{"compound": "BiYTe3", "space_group": "R3m", "system": "start: r²SCAN", "method": "GW (G0W0@r2SCAN)", "theoretical energy band gap [eV]": 1.5}
{"compound": "PbI2", "space_group": "Fm-3m", "method": "DFT-PBE", "theoretical energy band gap [eV]": 1.7, "measured": "PbI2 (hexagonal, P-3m1): band gap = 2.3 eV (300 K, direct)"}
{"compound": "RbScW2O8", "space_group": "P-3m1", "method": "DFT-HSE06", "theoretical energy band gap [eV]": 5.8}
{"compound": "CsPO3", "space_group": "P2_1/c", "method": "DFT-HSE06", "theoretical energy band gap [eV]": 7.1}
{"compound": "YPrS3", "space_group": "R32", "method": "DFT-HSE06", "remark": "4f levels left out", "theoretical energy band gap [eV]": 3.3}
{"compound": "Cs2Sn2S5", "space_group": "C2/c", "method": "DFT-HSE06", "theoretical energy band gap [eV]": 3.0}
{"compound": "Ti2NaKO5", "space_group": "Cm", "method": "DFT-HSE06", "theoretical energy band gap [eV]": 5.1}
{"compound": "ZnAlAsTe", "space_group": "Pmn21", "method": "DD-r2SCANH with spin-orbit coupling", "theoretical energy band gap [eV]": 2.3}
{"compound": "GeP", "space_group": "Fm-3m", "method": "r2SCAN+D4", "theoretical energy band gap [eV]": 0.0, "measured": "GeP (C2/m): band gap = 0.9 eV"}
{"compound": "BaBeGe2Te6", "space_group": "P1", "method": "r2SCAN+rVV10", "theoretical energy band gap [eV]": 0.8}
{"compound": "CrAgLiF6", "space_group": "P312", "method": "DFT-HSE06", "theoretical energy band gap [eV]": 2.1}
{"compound": "AgTaMo2S6", "space_group": "Cm", "method": "DFT-HSE06", "theoretical energy band gap [eV]": 1.4}
{"compound": "LuAgTe2", "space_group": "P3m1", "method": "DFT-r2SCAN", "theoretical energy band gap [eV]": 1.4}
{"compound": "AlO3H3", "space_group": "Cm", "method": "r2SCAN+rVV10", "theoretical energy band gap [eV]": 6.0}
{"compound": "CaLiH3", "space_group": "R-3c", "method": "DFT-HSE06", "theoretical energy band gap [eV]": 3.5}
{"compound": "Fe4Na3O8", "space_group": "C2/m", "method": "r2SCAN+U", "theoretical energy band gap [eV]": 0.3}